compound & symmetry & system & functional & remark & result & measured \\
\hline
InCuAu4 & F-43m & - & PBEsol+SOC & - & D(E) averaged from about 0.2 eV below to about 0.2 eV above E_F 0.390 states/eV per atom & - \\
SnGeBi4Te8 & Cm & +1.5% uniaxial deformation along [010] & rev-vdW-DF2 & doubtful: the gap is so narrow that the bands may be inverted & hole effective mass (harmonic mean over directions) 0.259 m0 & - \\
LiBrF6 & R-3m & - & HSE06 & - & calculated bandgap energy 4.90 eV & - \\
NaHO & P4/nmm & - & r2SCAN+D3(BJ) & - & onset energy of strong light absorption (abs. coeff. 10/μm) 5.642 eV; optical reflectivity at a wavelength of 589 nm 4.179 %; index of refraction n for 589 nm light 1.514; extinction coefficient κ (λ = 589 nm) 0.000; index of refraction n for 193 nm light 1.636; extinction coefficient κ (λ = 193 nm) 0.213 & NaHO (orthorhombic, Cmcm): refractive index = 1.472 (at 589 nm, greatest principal value) \\
Al4Ga2AsSb5 & P3m1 & - & HSE06 & - & E_f -0.31 eV/atom & - \\
C2H3N & P21/c & at 6 GPa & vdW-DF2 & without LO-TO splitting & highest phonon wavenumber at q = 0 (without LO–TO splitting) 3107 cm⁻¹ & C2H3N (P21/c) at ambient pressure: highest zone-centre phonon = 3000 cm⁻¹ (81 K, infrared transmission) \\
C3H20N4Se10 & Fmm2 & - & r2SCAN+rVV10 & doubtful & hole effective mass (harmonic mean over directions) 3.823 m0 & - \\
CdZn6Se7 & R3m & +1.5% biaxial strain in the (0001) plane, other dimensions held & Stillinger-Weber (force field) & - & strain energy 5.175 meV/atom; mean biaxial stress (tension positive) 2.342 GPa & - \\